Simulation summary

compound & symmetry & system & theory & remark & result & experiment \\
\hline
hafnium tantalum nitride (HfTaN$_{2}$) & No. 187 & pressure: 4 GPa & DFT (PBEsol) & without LO-TO splitting & highest phonon wavenumber at q = 0 (without LO–TO splitting) 678 1/cm & - \\
ordered Ga$_{0.75}$Al$_{0.25}$N & No. 8 & +2% (100) biaxial strain & DFT-LDA & - & hole effective mass (harmonic mean over directions) 0.479 m_0; elastic strain energy 11.88 meV/atom; average in-plane normal stress (+ tensile, − compressive) 8.393 GPa & - \\
lithium copper indium selenide (LiCuIn$_{2}$Se$_{4}$) & No. 82 & -1.5% (001) biaxial strain & DFT (PBEsol) & - & out-of-plane strain ε$_{⊥}$ for the (001) orientation 1.870 % & - \\
PtAgCu$_{2}$ intermetallic & No. 160 & - & DFT (PBE) & - & density of states N(E) averaged over approximately E$_{F}$ ± 0.2 eV 0.342 states/eV per atom; ⟨v$_{F}$⟩ 8.753 10⁵ m/s & - \\
Mg$_{2}$Ge$_{2}$N$_{3}$Cl$_{3}$ & No. 146 & +1.2% (10-10) biaxial strain & DFT-LDA & - & conduction-band effective mass 0.35 m_0 & - \\
lithium silver gallium oxide (LiAgGa$_{2}$O$_{4}$) & No. 156 & +1.2% strain applied along the [0001] axis & PET-OMAD-S+D3(BJ) (machine-learned potential) & - & average volume per atom 12 Å³/atom & - \\
titanium hafnium tantalum silicide (Ti$_{2}$HfTa$_{2}$Si$_{5}$) & No. 160 & - & r2SCAN+D3(BJ)-ATM & - & formation energy -0.3 eV/atom & - \\
cubic BaZrO3 & Pm-3m & - & DFT (PBEsol) & doubtful & hole effective mass (harmonic mean over directions) 1.240 m_0 & - \\
scandium niobium oxide (ScNbO$_{4}$) & No. 115 & - & GW (G0W0@PBE) & - & computed energy gap 3.0 eV & ScNbO4 (monoclinic wolframite-type, P2/c): band gap 4.8 eV (powder, UV-vis diffuse reflectance) \\
palladium cobalt silicide (PdCoSi$_{2}$) & No. 26 & - & DFT (PBE) & - & formation energy -0.5 eV/atom & - \\
Ga$_{7}$P$_{3}$Sb$_{4}$ & No. 160 & +1% strain applied along the [0001] axis & PET-OMat-S (machine-learned potential) & - & elastic strain energy 0.762 meV/atom; tension-positive uniaxial stress 0.969 GPa & - \\
BPS$_{4}$ & No. 23 & +2.4% (001) biaxial strain & PBEsol+D3 & - & elastic strain energy 6.221 meV/atom; average in-plane normal stress (+ tensile, − compressive) 2.061 GPa & - \\
WAl2 & Fm-3m & - & revTPSS & - & density of states N(E) averaged over approximately E$_{F}$ ± 0.2 eV 1.125 states/eV per atom; ⟨v$_{F}$⟩ 3.850 10⁵ m/s & - \\
ZrSi$_{3}$O$_{8}$ & No. 65 & in the GeSi$_{3}$O$_{8}$ lattice & DFT (PBEsol) & without LO-TO splitting & highest phonon wavenumber at q = 0 (without LO–TO splitting) 1041 1/cm & - \\
Nb8AsP7 & C2 & +1.5% biaxial strain in the (001) plane & DFT (PBE) & - & unit cell dimension a 4.825 Å; unit-cell edge length b 11.63 Å; unit cell dimension c 9.446 Å; density ρ 6.485 g/cc; mean NN distance 2.541 Å; minimum first-shell coordination distance d$_{min}$ of Nb 2.520 Å & - \\
Ca2ZnGe & Fmmm & - & PBE+D3 & - & density of states N(E) averaged over approximately E$_{F}$ ± 0.4 eV 0.395 states/eV per atom & - \\
rock salt NbC & No. 225 & - & optB88-vdW & without LO-TO splitting & highest phonon wavenumber at q = 0 (without LO–TO splitting) 508 1/cm & zone-centre TO phonon 17 THz (zone-centre optical mode, TO and LO not distinguished) \\
cobalt nickel silicide (CoNi$_{3}$Si$_{8}$) & No. 12 & - & r2SCAN meta-GGA & - & density of states N(E) averaged over approximately E$_{F}$ ± 0.4 eV 0.164 states/eV per atom & - \\
barium strontium ruthenium oxide (BaSr$_{2}$Ru$_{3}$O$_{9}$) & No. 123 & +1.6% biaxial strain in (100), no Poisson relaxation & DFT (PBEsol) & - & magnetic moment 0.3 μB per atom & - \\
RuCu$_{2}$ intermetallic & No. 139 & - & DFT (PBE) & - & average volume per atom 13 Å³/atom & - \\
L12 Au$_{3}$Ni & - & - & PET-OMat-S (machine-learned potential) & - & average volume per atom 16 Å³/atom & - \\
LuNi$_{2}$B$_{2}$C & No. 139 & -0.75% strain applied along the [110] axis & MACE-MPA-0 (machine-learned potential) & - & elastic strain energy 0.558 meV/atom; tension-positive uniaxial stress -2.281 GPa & - \\
alpha-CaAlF$_{5}$ & - & sheared by +3% between the [001] and [010] axes & DFT (PBE) & - & elastic strain energy 2.055 meV/atom; shearing stress (τ) 1.614 GPa & - \\
AlSi$_{2}$O$_{6}$ & No. 21 & -1% (001) biaxial strain & DFT (PBE) & - & density of states N(E) averaged over approximately E$_{F}$ ± 0.2 eV 0.680 states/eV per atom & - \\
tin oxide (SnO$_{2}$) & No. 20 & - & HSE06 hybrid DFT & - & computed minimum direct band gap 3.905 eV & SnO2 (P42/mnm): band gap 3.7 eV (n-type) \\
tetragonal TlSe & - & - & r2SCAN meta-GGA & without LO-TO splitting & highest phonon wavenumber at q = 0 (without LO–TO splitting) 194 1/cm & - \\
zirconium carbide (Zr$_{4}$C$_{3}$) & No. 166 & in the Nb$_{4}$C$_{3}$ lattice & DFT-LDA & - & density of states N(E) averaged over approximately E$_{F}$ ± 0.2 eV 0.361 states/eV per atom & - \\
NiCu9 & P-6m2 & -2% uniaxial strain along [11-20] & DFT (PBEsol) & - & average volume per atom 11 Å³/atom & - \\
ordered Zr$_{0.5}$Hf$_{0.5}$N & No. 59 & - & r2SCAN meta-GGA & doubtful: it includes the strain energy of another functional's geometry & formation energy -2.0 eV/atom & - \\
SrScB$_{4}$C$_{4}$ & No. 83 & - & DFT (PBEsol) & - & average volume per atom 10 Å³/atom & - \\
Mo$_{3}$Ni intermetallic & No. 221 & - & DFT (PBEsol) & - & average volume per atom 14 Å³/atom & - \\
ordered Cd$_{0.5}$Zn$_{0.5}$S$_{0.75}$Se$_{0.25}$ & No. 156 & - & DFT (PBE) & - & K$_{0}$ 57 GPa & - \\